Calculated properties

We ran DFT (PBEsol) on CaMgPd2Ga2 (P-3m1) and found that its lowest optical phonon at the zone centre (negative if imaginary) is 75.20 cm⁻¹, its resistivity from phonons at 300 K (in the basal plane) is 11.85 μΩ cm, its resistivity from phonons at 300 K (along c) is 46.50 μΩ cm, its electron-phonon coupling constant λ is 0.578 and its electrons' mean free path at 300 K is 8.798 nm. When MnGa (Cmcm) (applied [100]–[010] shear of +3.6%) is calculated with HISS, the lowest optical phonon at the zone centre (negative if imaginary) is 78.23 cm⁻¹. We ran PET-OMat-S (machine-learned potential) on Al3Ge (Fm-3m) and found that its lowest optical phonon at the zone centre (negative if imaginary) is 132.0 cm⁻¹. We ran DFT (PBEsol) on CaLa2Ga (P4mm) and found that its lowest optical phonon at the zone centre (negative if imaginary) is 63.46 cm⁻¹. When Al3AsSb2 (P3m1) (-2.4% biaxial strain in the (0001) plane) is calculated with DFT (PBEsol), the lowest optical phonon at the zone centre (negative if imaginary) is 42.92 cm⁻¹, the mean lattice thermal conductivity at 300 K is 24.75 W/(m K), the lattice thermal conductivity across the c axis at 300 K is 25.71 W/(m K) and the mean lattice thermal conductivity at 300 K with a single isotope of each element is 25.09 W/(m K). We ran HSE06 hybrid DFT on CaCuNiP2 (I-4m2) and found that its lowest optical phonon at the zone centre (negative if imaginary) is 116.5 cm⁻¹. When Mg5ZnS2Te4 (P3m1) is calculated with r2SCAN meta-GGA, the lowest optical phonon at the zone centre (negative if imaginary) is 24.73 cm⁻¹. We ran HSE06 hybrid DFT on NiAs-type TiSe ((11-20)-plane biaxial strain: +2%, cell clamped out of plane) and found that its lowest optical phonon at the zone centre (negative if imaginary) is 165.2 cm⁻¹. We ran r2SCAN meta-GGA on Cu2HgBrCl2I (P1) (-0.8% biaxial strain parallel to (001)) and found that its lowest optical phonon at the zone centre (negative if imaginary) is 27.19 cm⁻¹. When cinnabar-type HgSe (P3221) is calculated with DFT-LDA, the lowest optical phonon at the zone centre (negative if imaginary) is 28.71 cm⁻¹. When BaSe3 (P-421m) (+2.4% axial strain in the [100] direction) is calculated with DFT (PBEsol), the lowest optical phonon at the zone centre (negative if imaginary) is 56.76 cm⁻¹, the mean lattice thermal conductivity at 300 K is 1.035 W/(m K), the lattice thermal conductivity across the c axis at 300 K is 1.028 W/(m K), the lattice thermal conductivity along the c axis at 300 K is 1.048 W/(m K) and the mean lattice thermal conductivity at 300 K with a single isotope of each element is 1.041 W/(m K). Experiment gives unstrained BaSe3 (P-421m) a thermal conductivity of 1.07 W/(m K) (polycrystal, 295 K, total thermal conductivity of a semiconductor). When NbTe2Br2 (P-1) (+4.5% biaxial strain parallel to (001)) is calculated with r2SCAN+D3(BJ), the lowest optical phonon at the zone centre (negative if imaginary) is 48.13 cm⁻¹. When Ba2ZnCd3Ge4 (C222) (on the lattice of Ba2MgCd3Ge4) is calculated with PET-MAD-S 1.6 (machine-learned potential), the lowest optical phonon at the zone centre (negative if imaginary) is 28.51 cm⁻¹. We ran r2SCAN meta-GGA on Pb2Sn2S3Se (Cm) and found that its lowest optical phonon at the zone centre (negative if imaginary) is -53.29 cm⁻¹. When Nb2VRh (P4/mmm) is calculated with PET-OMat-S (machine-learned potential), the lowest optical phonon at the zone centre (negative if imaginary) is 129.0 cm⁻¹. We ran DFT (PBEsol) on LaIrSb (P63/mmc) and found that its lowest optical phonon at the zone centre (negative if imaginary) is 51.29 cm⁻¹.